crystal; symmetry; case; experiment; method; mean atomic volume [Å^3/atom]
CrSnO2; P63/mmc; -0.75% biaxial strain in the (11-20) plane; -; r²SCAN; 13
Au3RhV4; I4/mmm; -; -; r²SCAN; 15
In2C3N6; R-3c; -; -; HSE; 14
Ag2PdPt; P4/mmm; -; -; r²SCAN+rVV10; 16
ordered Hf0.25Zr0.75O2; P1; -; -; r²SCAN; 11
wurtzite AlSb; P6_3mc; -1.5% equibiaxial strain in (0001); unstrained AlSb (F-43m): volume 28.86 Å³/atom (diffraction); GGA-PBEsol; 29
AgO3Ru; Pmmm; -; -; r²SCAN; 12
AlBNP; P3m1; -2% uniaxial strain parallel to [1-100]; -; PET-MAD-S 1.6 (machine-learned potential); 11